Computed values

- tetragonal BaTiO<sub>3</sub> in P4mm, no. 99: PET-OMat-S (machine-learned potential) volume 13.5 Å³ per atom; vs measured: volume = 12.81 Å³/atom (298 K, diffraction)
- ordered NiP<sub>0.5</sub>As<sub>0.5</sub> in P-6m2, no. 187, (0001) plane strained biaxially by +3%: DFT (r2SCAN) calculated band gap 0.00 eV
- Cd2HgS3 in Imm2: DFT (PBEsol) volume 24.9 Å³ per atom
- cobalt zirconium oxide (Co<sub>2</sub>ZrO<sub>4</sub>) in P4<sub>1</sub>, no. 76: PBE+U formation energy -2.37 eV per atom
- Ni-Mo compound NiMo in P-6m2, no. 187: WC lowest optical phonon at the zone centre (negative if imaginary) 163.9 cm⁻¹
- scandium aluminum oxide (ScAlO<sub>3</sub>) in R3c, no. 161: DFT (PBE) hole mass (harmonic mean over directions) 1.134 m_e
- ordered Sn<sub>0.625</sub>Si<sub>0.375</sub> in R3m, no. 160: GFN1-xTB (tight binding) bulk modulus 62 GPa
- barium copper tungsten selenide (Ba<sub>2</sub>CuWSe<sub>6</sub>) in I4/m, no. 87: AM05 (remark: doubtful: it includes the strain energy of another functional's geometry) formation energy -0.82 eV per atom
- CeLaCu4 in F-43m: PET-OMat-S (machine-learned potential) volume 17.9 Å³ per atom
- ordered Mo<sub>0.5</sub>W<sub>0.5</sub> in Cmmm, no. 65: DFT (r2SCAN) (remark: without LO-TO splitting) highest zone-center phonon 251 cm⁻¹
- ordered Sn<sub>0.75</sub>Si<sub>0.25</sub> in P3m1, no. 156: GFN1-xTB (tight binding) volume 30.8 Å³ per atom
- chromium gold oxide (CrAuO<sub>2</sub>) in R-3m, no. 166, under 10 GPa: DFT (PBEsol) lattice constant a 2.921 Å, lattice constant c 18.16 Å, density 10.43 g/cm³, mean distance to the nearest neighbour 1.974 Å